Computed values

monoclinic TbAlGe₂O₇ (No. 14) by DFT-HSE06 (remark: 4f levels left out) => computed direct band gap 5.70 eV
orthorhombic Y₃HfN₄ (No. 65) by r²SCAN, quasi-harmonic to first order => mean linear thermal expansion coefficient at 300 K from r2SCAN 7.8 ppm/K, mean α_L (r²SCAN, 300–1000 K) 8.9 ppm/K, r2SCAN-calculated mean Grüneisen constant at 300 K 1.82, r2SCAN thermal pressure coefficient at 300 K 4.50 MPa/K
trirutile-type lithium hexafluorogermanate by DFT-HSE06 => enthalpy of formation -2.86 eV atom⁻¹
monoclinic Sr₂Ag₂ZrS₅ (No. 12) by DFT-r2SCAN => bulk modulus B 67 GPa
triclinic PtW₇Se₁₆ (No. 1) by r²SCAN+rVV10 => enthalpy of formation -0.48 eV atom⁻¹
C14 ZrOs₂, (10-10)-oriented surface by DFT-r2SCAN => surface energy γ 2.93 J m⁻²
MgMoO4 (P-1), (111) surface by DFT-r2SCAN => surface energy γ 0.77 J m⁻²
1T-zirconium(IV) selenide by r²SCAN+rVV10 => exfoliation energy normalised by in-plane area 19.1 meV Å⁻², exfoliation energy excluding the vdW contribution 4.41 meV Å⁻²
Co2As2O5 (Pccn) by r²SCAN+U => modulus of elasticity in shear 42 GPa, E 109 GPa
hexagonal Ca₂Ni₆P₃ (No. 189), (10-10)-oriented surface, spin-restricted by DFT-r2SCAN => work function φ 3.17 eV
pseudobrookite-type trititanium pentaoxide by DFT-r2SCAN => cell volume per atom 11.5 Å³/atom [observed: volume = 10.77 Å³/atom (diffraction)]
rhombohedral Ba₂SrUO₆ (No. 148) by DFT-r2SCAN => magnetic moment 0.00 μB/atom
tetragonal ZnGa₂SiAs₄ (No. 121), (211)-oriented surface by r²SCAN+rVV10 => surface energy γ 0.96 J m⁻²
hexagonal Ti₅AgSn₃ (No. 193) by DFT-r2SCAN (remark: the magnetic order is undecided) => magnetic moment 0.24 μB/atom
monoclinic Cu₈Ga₇SbO₁₆ (No. 12) by DFT-r2SCAN => r2SCAN-calculated ε_inf 5.98
tetragonal ScPd₄In₃ (No. 139) by DFT-r2SCAN => enthalpy of formation -0.73 eV atom⁻¹
tetragonal UFeGa₅ (No. 123) by DFT-r2SCAN => magnetic moment 0.00 μB/atom
orthorhombic AgInTeSe (No. 24) by HSE06+D3 => enthalpy of formation -0.38 eV atom⁻¹
trigonal MnAs₂O₆ (No. 162) by r²SCAN+U => computed band-gap energy 2.66 eV
monoclinic InGaTe (No. 11) by rev-vdW-DF2 => magnetic moment 0.00 μB/atom
ZnBeO2 (Pna21) by r²SCAN+rVV10 => computed band-gap energy 3.51 eV
orthorhombic ZnZr₆N₄ (No. 63), iron in an interstitial position by DFT-r2SCAN (remark: with the framework broken) => binding energy E_b of one inserted Fe atom -3.77 eV
orthorhombic calcium scandium oxide (No. 62) by DD-RSH-CAM => offset of the lowest direct gap above the band gap calculated with DD-RSH-CAM 0.00 eV
La3U2O10 (C2/m) by DFT-HSE06 (remark: the magnetic order is undecided) => magnetic moment 0.07 μB/atom
V9Mo (Cmmm) by DFT-r2SCAN => crystallographic density D_x 6.82 g cm⁻³, energy above the lowest-energy combination of other phases 30 meV atom⁻¹, cohesion energy 4.79 eV atom⁻¹, total DOS at the Fermi energy 1.50 per eV per atom
rhombohedral Al₃Se₄ (No. 166) by r²SCAN+rVV10 => enthalpy of formation -0.83 eV atom⁻¹
cubic stannic oxide (No. 205) by HSE06 (on a learned potential's structures, which DFT didn't relax again where its forces were small, with any size correction from that potential's own relaxations, and in HSE06's lattice) (remark: here with no correction for the supercell's size) => O vacancy migration barrier along the lowest-energy path (HSE06) 0.65 eV
monoclinic LaSb₃Se₆ (No. 11), (20-1)-oriented surface by DFT-r2SCAN (remark: may be polar) => surface energy γ 0.26 J m⁻²
Ti4C3N (Pm-3m) by DFT-r2SCAN => magnetic moment 0.00 μB/atom
hexagonal HgTi₃N₂ (No. 194) by DFT-r2SCAN => E_surf for the lowest-energy termination of the most easily formed face in the N-rich limit 1.71 J m⁻², electron work function for the energetically most favorable surface orientation and termination in the nitrogen-rich limit 3.75 eV
In2AlAsSe3 (Cm) by r²SCAN+rVV10 => computed direct band gap 0.92 eV
tetragonal lithium aluminum ditelluride (No. 122) by DFT-r2SCAN => computed direct band gap 2.78 eV